Calculated properties

Task: estimate the DFT-r2SCAN result for MgCd2TeS2 [Cc].
Answer: MgCd2S3–MgCd2Te3 mixing energy (Imm2 endmembers as reference) 17.56 meV atom⁻¹

Q: What does PET-OMAD-S (machine-learned potential) give for the (11-20) surface of CdZnSSe [P3m1] (6.2 Å film)?
A: The E_surf is 0.38 J/m2.

Q: What does DFT-PBE give for a Ge(Al) center in InGaAlAs3 [Pmm2] (1 of 4 replaced) (remark: doubtful: it includes the strain energy of another functional's geometry)?
A: The substitution energy is 1.40 eV.

Q: What does DFT (LDA) give for AlIn2GaP4 [P-42m]?
A: The calculated band gap is 1.09 eV.
Measurements on Al0.25Ga0.25In0.5P (alloy, F-43m) find a band gap of 2.25 eV (disordered alloy, at direct-indirect crossover composition).

Task: estimate the HSE06@PBE result for the (001) surface plane of MgF2 (magnesium fluoride) [Pa-3] (film thickness 4.9 Å).
Answer: calculated smallest valence-to-conduction band gap at the same k-point 8.074 eV
In experiments on bulk MgF2 (P42/mnm), the band gap is 12.4 eV (reflectance).

Q: What does r2SCAN+D3(BJ) give for a Zr(Ti) center (site 7 of 7) in HfTi7Si8 [Pm] (1 of 14 replaced)?
A: The D(E) averaged from about 0.4 eV below to about 0.4 eV above EF is 0.361 states/eV per atom.

Task: estimate the DFT-PBE result for Sr4PdPb (100) [Pmn21] (film thickness 5.3 Å).
Answer: ⟨dNN⟩ 3.081 angstrom, slab thickness d between the centres of the outermost atoms 3.073 angstrom and shortest nearest-neighbor distance 2.943 angstrom

Q: What does DFT-r2SCAN give for TiSiC2 (11-20) [P3m1] (film thickness 8.1 Å)?
A: The conduction band minimum below the vacuum level is 3.24 eV.

Task: estimate the DFT-PBEsol result for a (10-10)-cut slab of MgO (magnesium oxide) (approximately 12 Å thick, with Zn on the outermost Mg sites).
Answer: calculated smallest valence-to-conduction band gap at the same k-point 2.593 eV

Task: estimate the r2SCANh result for a N(O) center in NaNbO3 (sodium niobate) [R3c] (1 of 18 replaced).
Answer: calculated largest energy gap near the Fermi level 0.991 eV, calculated E_gap (HOMO-LUMO) 0.945 eV, M_tot per cell 1 μ_B and largest atomic spin magnetic moment 0.605 μ_B
Measurements on undoped NaNbO3 (Pbcm) find a band gap of 3.4 eV (approximate typical value).

Task: estimate the PW91 result for Pt2Sn3 (0001) [P63/mmc] (film thickness 19.5 Å) (remark: doubtful: it includes the strain energy of another functional's geometry).
Answer: E_surf 0.63 J/m2

Q: What does HSE06@PBE give for zircon-type BTaO4 (100) (film thickness 9.3 Å)?
A: The calculated smallest valence-to-conduction band gap at the same k-point is 5.112 eV.